Computed values

crystal	symmetry	system	expt.	theory	result
calcium selenogallate	I4̄	-	-	PBEsol	conduction-band effective mass 0.24 m_e
scandium rhodium carbide (ScRh₃C)	Pm3̄m	-	a = 4.017 Å (filled Cu3Au type, slightly carbon-deficient ScRh3C1-x, in equilibrium with Rh and C)	PBEsol	theoretical density 9.166 g/cm3; average distance from each atom to its closest neighbor 2.191 Å; length of lattice vector a 4.046 Å; average of the 12 shortest interatomic distances from the Sc site 2.861 Å
potassium tantalate	Pm3̄m	+1.5% uniaxial strain along [110]	unstrained KTaO3 (Pm-3m): volume = 12.69 Å³/atom (298 K, diffraction)	MACE-MPA-0+D3(BJ) (machine-learned potential)	cell volume per atom 13 Å³ per atom
magnesium zinc oxide (MgZn₄O₅)	Cm	-	-	SevenNet-l3i5 (machine-learned potential)	lowest ω_opt(Γ) (< 0 if imaginary) 103.5 cm^-1
TiO2	P3221	-1.5% biaxial strain in the (0001) plane	-	rigid-ion Morse (force field)	E(ε) − E(0) 1.629 meV/atom; mean in-plane stress (negative in compression) -0.753 GPa
CrMn3O6	R3	-	-	PBE	total magnetic moment per atom 0.3 μB per atom
Ti₂Ta₂NbCo₅ intermetallic	P4/mmm	+1.5% biaxial strain in the (110) plane	-	vdW-DF	cell volume per atom 14 Å³ per atom
Hf2TiCN2	I4/mmm	-	-	PBEsol	cell volume per atom 11 Å³ per atom
W₂Mo₂SSe₇	P3m1	-1% biaxial strain in the (0001) plane	-	GFN1-xTB (tight binding)	conduction-band effective mass 0.96 m_e
half-Heusler yttrium palladium bismuthide	-	+2% uniaxial strain along [110]	-	PET-MAD-S 1.6 (machine-learned potential)	lowest ω_opt(Γ) (< 0 if imaginary) 119.8 cm^-1
scandium indium gallium nitride (ScInGaN₃)	C2/m	-	-	LDA	cell volume per atom 11 Å³ per atom
Zn₃GeTe	Pmmm	-	-	LDA	electronic DOS in a window of about ±0.2 eV centered on the Fermi energy 0.320 states/eV per atom